Simulation summary

* AuCuSn$_8$ [C222, #21]: r2SCAN meta-GGA ΔE$_f$ 0.08 eV atom⁻¹
* Cd$_8$S$_5$Se$_3$ [Pm, #6], +1% uniaxial strain along [001]: HSE06@PBE calculated minimum direct band gap 1.745 eV
* O$_3$Sc$_2$ [R-3c, #167], -1% uniaxial strain along [1-100]: HSE03 calculated E$_{gap}$ 5.80 eV; vs measured: unstrained O3Sc2 (Ia-3): band gap 6.3 eV
* AlFe$_2$ [Cmmm, #65]: DFT (PBE) magnetization M 0.00 Bohr magnetons per atom